Computed values

1. Li4ScNbN4 (No. 10), -2% uniaxial strain along [100]: PBE electron band mass 0.60 m_0
2. Ba2HfRuO6 (No. 123), +1.6% biaxial strain in the (001) plane: SevenNet-0 (machine-learned potential) (remark: not the ground state) average volume per atom 14.5 Å^3/atom
3. tetragonal perovskite strontium stannate, +0.75% uniaxial strain along [001]: rigid-ion Morse (force field) average volume per atom 13.4 Å^3/atom [measured: unstrained SrSnO3 (Pnma): volume = 13.07 Å³/atom (diffraction)]
4. Mg2Ti3O8 (No. 186), -0.75% uniaxial strain along [0001]: PBEsol theoretical band gap 2.80 eV
5. Ge5Si9 (No. 160): MACE-MPA-0 (machine-learned potential) minimum optical phonon frequency ω_min at the Γ point (imaginary modes negative) 44.03 cm⁻¹
6. PbSn4Te5 (I4/mmm), +3% uniaxial strain along [100], other dimensions held: PBE ΔE vs. the undeformed cell 6.639 meV per atom, applied uniaxial stress (σ > 0 for tension) 2.025 GPa
7. LaYFe2O6 (No. 123): r2SCAN+rVV10 (remark: doubtful: it includes the strain energy of another functional's geometry) heat of formation -2.64 eV atom⁻¹
8. NaTi3Se6 (No. 164): r2SCAN+rVV10 (remark: doubtful: it includes the strain energy of another functional's geometry) heat of formation -1.33 eV atom⁻¹
9. ordered Mn3In0.5Ga0.5N (No. 123): MACE-MPA-0 (machine-learned potential) heat of formation -0.29 eV atom⁻¹
10. YScF6 (P-3m1): PBEsol (remark: doubtful) directionally averaged hole effective mass (harmonic mean) 3.107 m_0
11. FePtGe2 (No. 4), -1.2% biaxial strain in the (001) plane: PET-OMat-S (machine-learned potential) average volume per atom 14.7 Å^3/atom
12. CoNi3Si8 (No. 12), -1% biaxial strain in the (100) plane: PBEsol longest center-to-vertex distance in the Ni coordination polyhedron 2.347 Å, strain component in the direction normal to (100) 0.629 %
13. Sc2Ge2Te5 (No. 156), P3m1 order with 14% unlike pairs: LDA electronic DOS in a window of about ±0.4 eV centered on the Fermi energy 0.371 states/eV per atom
14. RbAgI2 (No. 164): PBE electron band mass 0.26 m_0
15. MoSTe (No. 160): rVV10 (remark: without LO-TO splitting) highest-frequency Γ mode without LO–TO splitting 390 cm⁻¹
16. Nb6PtPd (No. 123), -0.5% biaxial strain in the (110) plane: PET-OMAD-S (machine-learned potential) ΔE vs. the undeformed cell 0.635 meV per atom, ⟨σ∥⟩ (tension positive) -1.183 GPa
17. MoVS2Te2 (No. 156), +0.75% uniaxial strain along [1-100]: PBE+D3(BJ) magnetization M 0.12 μB/atom
18. ordered Sn0.5Si0.5O2 (No. 4), at 6 GPa: HSE06@PBE theoretical band gap 3.96 eV
19. InGaNAs (No. 156): LDA electronic DOS in a window of about ±0.2 eV centered on the Fermi energy 0.331 states/eV per atom
20. CoNiCu (No. 5): PBE theoretical band gap 0.00 eV
21. ordered Al0.5In1.5O3 (No. 146): r²SCAN (remark: doubtful: it includes the strain energy of another functional's geometry) heat of formation -2.19 eV atom⁻¹
22. Ti2N2O (No. 139): MACE-MPA-0 (machine-learned potential) bulk elastic modulus 148 GPa
23. Ti6AlN7 (No. 12), on the lattice of Ga6AlN7: PBE electronic DOS in a window of about ±0.4 eV centered on the Fermi energy 0.364 states/eV per atom
24. PbBi2TiO6 (No. 146): r²SCAN directionally averaged hole effective mass (harmonic mean) 0.916 m_0, GH 12.02 GPa, VRH-averaged elastic modulus E 34.43 GPa, stiffness matrix element C11 162.0 GPa, stiffness matrix element C12 144.8 GPa